{"compound": "Ga3AlAs4", "space_group": "P3m1", "system": "+2.4% uniaxial strain along [0001]", "method": "PBEsol", "lowest q = 0 optical phonon frequency ν_opt (minus sign if imaginary) [cm⁻¹]": 48.26}
{"compound": "MoSiC₂", "space_group": "No. 156", "method": "PBEsol", "cell volume per atom [Å^3/atom]": 11.4}
{"compound": "MoSSe", "system": "freestanding sheet", "method": "GFN1-xTB (tight binding)", "remark": "without LO-TO splitting", "highest optical phonon frequency at Γ [cm⁻¹]": 377}
{"compound": "MnO", "space_group": "P42/mmc", "method": "PBE", "remark": "not the ground state", "cell volume per atom [Å^3/atom]": 11.6, "experimental value": "MnO (Fm-3m): volume = 10.98 Å³/atom (diffraction)"}
{"compound": "H₂S", "space_group": "No. 102", "method": "r2SCAN+D3(BJ)", "computed Eg (direct) [eV]": 5.154}
{"compound": "rhombohedral Sb", "space_group": "No. 166", "method": "PET-MAD-S 1.6 (machine-learned potential)", "cell volume per atom [Å^3/atom]": 31.7, "experimental value": "volume = 29.99 Å³/atom (78 K, diffraction)"}
{"compound": "NbSSe", "system": "sheet, +1% biaxial strain in its plane", "method": "PBE", "lowest q = 0 optical phonon frequency ν_opt (minus sign if imaginary) [cm⁻¹]": 148.2}
{"compound": "Mn₃AlC", "space_group": "No. 221", "system": "under an applied pressure of 10 GPa", "method": "MACE-MPA-0 (machine-learned potential)", "cell volume per atom [Å^3/atom]": 10.7}
{"compound": "Sc₂InGaO₆", "space_group": "No. 187", "method": "SevenNet-l3i5 (machine-learned potential)", "remark": "without LO-TO splitting", "highest optical phonon frequency at Γ [cm⁻¹]": 677}
{"compound": "Hf4ZrSe10", "space_group": "P-3m1", "system": "-1.2% biaxial strain in the (0001) plane", "method": "MACE-MPA-0+D3(BJ) (machine-learned potential)", "cell volume per atom [Å^3/atom]": 23.5}
{"compound": "ScSbO4", "space_group": "I-4", "method": "PBEsol", "total (electronic + ionic) dielectric constant": 4.7}
{"compound": "marcasite-type OsP₂", "method": "PBE", "lattice parameter along the a axis [angstrom]": 5.129, "unit-cell edge length b [angstrom]": 5.937, "lattice constant c [angstrom]": 2.948, "ρ_calc [g/cm^3]": 9.330, "average nearest-neighbor distance [angstrom]": 2.289, "d_min(Os–first shell) [angstrom]": 2.361, "experimental value": "a = 5.101, b = 5.902, c = 2.918 Å (diffraction, on the paper's own axes), density = 9.531 g/cm³ (300 K)"}
{"compound": "CaB₆", "space_group": "No. 221", "system": "fixed BaB₆ cell", "method": "PBEsol", "average nearest-neighbor distance [angstrom]": 1.929, "average Ca-site bond length (24 nearest neighbors) [angstrom]": 3.129}
{"compound": "TaMoS₃Se", "space_group": "No. 156", "method": "vdW-DF", "remark": "doubtful: it includes the strain energy of another functional's geometry", "E_form [eV atom⁻¹]": -1.05}
{"compound": "Ti₅C₂N₃", "space_group": "No. 166", "system": "biaxial ε∥ = -1%, (0001) plane", "method": "GFN1-xTB (tight binding)", "strain energy [meV atom⁻¹]": 2.326, "average of the two in-plane principal stresses (tension taken as positive) [GPa]": -4.544}
{"compound": "Mo₂Ru₃Ag₃", "space_group": "No. 38", "method": "PBEsol", "computed bandgap [eV]": 0.00}
{"compound": "HfGeSi₂O₈", "space_group": "No. 119", "system": "biaxial ε∥ = +1%, (110) plane", "method": "PBEsol", "lattice parameter along the a axis [angstrom]": 6.356, "lattice constant c [angstrom]": 6.054, "ρ_calc [g/cm^3]": 5.912, "average nearest-neighbor distance [angstrom]": 1.703, "d_min(O–first shell) [angstrom]": 1.624, "distance from oxygen to the furthest atom in its first coordination sphere [angstrom]": 1.657}
{"compound": "PbSiGe₂", "space_group": "No. 115", "method": "PBE", "E_form [eV atom⁻¹]": 0.21}
{"compound": "PtCoCu₂", "space_group": "No. 160", "method": "PBEsol", "DOS near EF (about ±0.2 eV) [states/eV per atom]": 0.782, "average band velocity magnitude at EF [10⁵ m/s]": 3.888, "spin polarization around the Fermi energy [%]": -58.11, "largest atomic spin magnetic moment [Bohr magnetons]": 1.805}
{"compound": "stannite Cu₂HgSiTe₄", "method": "MACE-MPA-0+D3(BJ) (machine-learned potential)", "E_form [eV atom⁻¹]": -0.05}
{"compound": "Cu₂ScAlO₄", "space_group": "No. 164", "method": "r2SCAN", "remark": "without LO-TO splitting", "highest optical phonon frequency at Γ [cm⁻¹]": 771}
{"compound": "Al₆PAs₂Sb₃", "space_group": "No. 156", "system": "biaxial ε∥ = +0.75%, (0001) plane", "method": "PET-OMat-S (machine-learned potential)", "strain energy [meV atom⁻¹]": 1.111, "average of the two in-plane principal stresses (tension taken as positive) [GPa]": 0.895}
{"compound": "Li₂SeO", "space_group": "No. 186", "method": "WC", "DOS near EF (about ±0.2 eV) [states/eV per atom]": 0.240}
{"compound": "In4TeSeS2", "space_group": "P3m1", "method": "LDA", "G_VRH [GPa]": 15.91, "polycrystalline Young's modulus (Hill) [GPa]": 40.70, "elastic constant C11 [GPa]": 69.62, "elastic constant C12 [GPa]": 25.61, "elastic constant C13 [GPa]": 16.86, "elastic constant C33 [GPa]": 36.08}
{"compound": "W₂CoB₂", "space_group": "No. 71", "system": "under an applied pressure of 2 GPa", "method": "PBEsol", "lattice parameter along the a axis [angstrom]": 3.158, "unit-cell edge length b [angstrom]": 4.520, "lattice constant c [angstrom]": 7.036, "ρ_calc [g/cm^3]": 14.82, "average nearest-neighbor distance [angstrom]": 2.089, "d_min(W–first shell) [angstrom]": 2.319, "experimental value": "W2CoB2 (Immm): a = 3.177 Å (quoted experimental cell, on the paper's own axes)"}
{"compound": "TaNb2P3", "space_group": "C2/m", "method": "PET-OMat-S (machine-learned potential)", "E_form [eV atom⁻¹]": -0.58}
{"compound": "VTiCN", "space_group": "No. 123", "system": "+3.6% shear, axes [001] and [110]", "method": "PBE", "DOS near EF (about ±0.2 eV) [states/eV per atom]": 0.562, "average band velocity magnitude at EF [10⁵ m/s]": 4.648, "strain energy [meV atom⁻¹]": 7.391, "tangential stress [GPa]": 6.938}
{"compound": "zinc-blende AlSb", "method": "PBE", "remark": "doubtful", "electron effective mass m* [mₑ]": 0.17, "experimental value": "electron mass = 0.39 m_e (zincblende)"}
{"compound": "GaAlP₂", "space_group": "No. 160", "method": "PBE", "remark": "doubtful", "average electronic part of the relative permittivity": 11.77, "polarization-averaged long-wavelength refractive index": 3.430}
{"compound": "B20 CoSi", "space_group": "P213", "system": "-1% biaxial strain in the (001) plane", "method": "PBEsol0", "computed bandgap [eV]": 0.83}
{"compound": "NaHHf₂O₅", "space_group": "No. 8", "method": "HSEsol", "computed bandgap [eV]": 4.41}
{"compound": "CoNiSi₄", "space_group": "No. 166", "system": "+1.5% axial strain in the [112̄0] direction", "method": "MACE-MPA-0 (machine-learned potential)", "strain energy [meV atom⁻¹]": 1.702, "uniaxial stress σ (positive in tension) [GPa]": 2.757}